Simulation summary

beryllium cadmium oxide Be₃CdO₄ [I-42m], lattice fixed to that of Be₃ZnO₄ | HSE06@PBE | calculated smallest direct gap: 5.025 eV
ordered AlP₀.₂₅As₀.₇₅ [Pmm2], ε_biax = +1% in the (001) plane | PBE+D3(BJ) | calculated smallest direct gap: 1.355 eV
tin lead zirconium oxide SnPbZr₂O₆ [Pmm2], uniaxial strain ∥ [010]: +0.75% | DFT (PBE) | calculated smallest direct gap: 1.883 eV
InAlS3 [R3c], -1% biaxial strain in the (0001) plane | PBE0@PBE | calculated smallest direct gap: 3.534 eV
scandium gallium aluminum sulfide ScGa₂AlS₆ [R3] | WC | calculated smallest direct gap: 1.121 eV
Hf₂ZrSiO₈ [I-4m2], ε_biax = -0.75% in the (001) plane | rev-vdW-DF2 | calculated smallest direct gap: 4.216 eV
ordered K₀.₈Na₀.₂Cl [R-3m], ε_biax = +2.4% in the (0001) plane | r2SCAN meta-GGA | calculated smallest direct gap: 5.469 eV
calcium lead fluoride CaPbF₄ [P4/mmm] | GW (G0W0@PBE) | calculated smallest direct gap: 7.269 eV
orthorhombic lead hafnate [Pbam], uniaxial strain ∥ [010]: +0.5% | HSE06@PBE | calculated smallest direct gap: 3.732 eV [measured: unstrained PbHfO3 (perovskite, Pbam): band gap = 3.4 eV (optical measurement)]
tetragonal PTO, ε_biax = +1.5% in the (100) plane | GW (G0W0@PBE) | calculated smallest direct gap: 3.943 eV
orthorhombic La₂TiO₅, uniaxial strain ∥ [100]: +2.4% | r2SCANh | calculated smallest direct gap: 4.870 eV
ScGaO3 [Pnma], +1.5% uniaxial strain along [001], other dimensions held | r2SCANh | calculated smallest direct gap: 5.473 eV
indium tantalum chloride InTaCl₈ [P2], ε_biax = +1.5% in the (010) plane | HSE06@PBE | calculated smallest direct gap: 4.199 eV
Na4Ag4SeSTe2 [I4mm], +3.6% biaxial strain in the (001) plane | HSE06@PBE | calculated smallest direct gap: 0.954 eV
ordered In₁.₅Ga₀.₅S₃ [R3], uniaxial strain ∥ [11-20]: +1.5% | GW (G0W0@PBEsol) (remark: doubtful: the step to a band edge, which was taken from another method's bands, may not hold here) | calculated smallest direct gap: 0.815 eV
lead zirconium bromide PbZrBr₆ [P312] | HSE06 hybrid DFT | calculated smallest direct gap: 3.595 eV
BaSe3 [P-421m], +2.25% biaxial strain in the (001) plane, other dimensions held | vdW-DF-cx | calculated smallest direct gap: 1.059 eV [measured: unstrained BaSe3 (P-421m): smallest direct gap = 1.7 eV (powder, optical absorption edge)]
ordered Ga₀.₇₅Al₀.₂₅P [Pmm2], shear strain of +3.38% between the [100] and [010] directions | PBE0@PBE | calculated smallest direct gap: 2.852 eV
thortveitite-type indium disilicate, uniaxial strain ∥ [100]: -2.4% | DFT-LDA | calculated smallest direct gap: 2.832 eV
gamma-gallium selenide, ε_biax = +2.4% in the (0001) plane | GW (G0W0@PBE) | calculated smallest direct gap: 1.276 eV [measured: unstrained GaSe (R3m): band gap = 2.0 eV]
GeSiN₂O [Cm], ε_biax = -0.8% in the (100) plane | DFT (PBE) | calculated smallest direct gap: 3.410 eV
AlB₂N₃ [Cmcm] | TPSS | calculated smallest direct gap: 3.416 eV
sillimanite (Al2SiO5) [Pnma] | HSE06 hybrid DFT | calculated smallest direct gap: 7.227 eV [measured: band gap = 9.1 eV (single crystal, XPS valence edge plus core-level electron energy loss onset)]
Al₆PAs₂Sb₃ [P3m1] | PBE0 | calculated smallest direct gap: 1.792 eV
cubic perovskite sodium magnesium fluoride | HSE06@PBE | calculated smallest direct gap: 8.782 eV
germanium selenide, sheet, isotropic in-plane strain of -3% | HSE06 hybrid DFT | calculated smallest direct gap: 1.315 eV
zinc blende ZnSe [F-43m], (001)-plane biaxial strain: +2%, cell clamped out of plane | HSE06@PBE | calculated smallest direct gap: 2.129 eV [measured: unstrained ZnSe (zincblende, F-43m): band gap = 2.7 eV (298 K)]
Sr₂H₂ClBr [P4mm], uniaxial strain ∥ [100]: -0.8% | HSE06@PBE | calculated smallest direct gap: 5.062 eV
strontium calcium titanium oxide Sr₂CaTi₂O₇ [I4mm] | vdW-DF-C09 | calculated smallest direct gap: 2.174 eV
gallium indium oxide GaInO₃ [R3c] | HSE06 hybrid DFT | calculated smallest direct gap: 3.459 eV [measured: GaInO3 (β-Ga2O3 type, C2/m): band gap = 3.3 eV (approximate)]
zinc blende cadmium sulphide [F-43m], ε_biax = -1% in the (110) plane | B3PW91 | calculated smallest direct gap: 2.327 eV [measured: unstrained CdS (sphalerite, F-43m): band gap = 2.4 eV]
ordered GeS₀.₂₅Se₀.₂₅Te₀.₅ [Pm] | SCAN | calculated smallest direct gap: 0.755 eV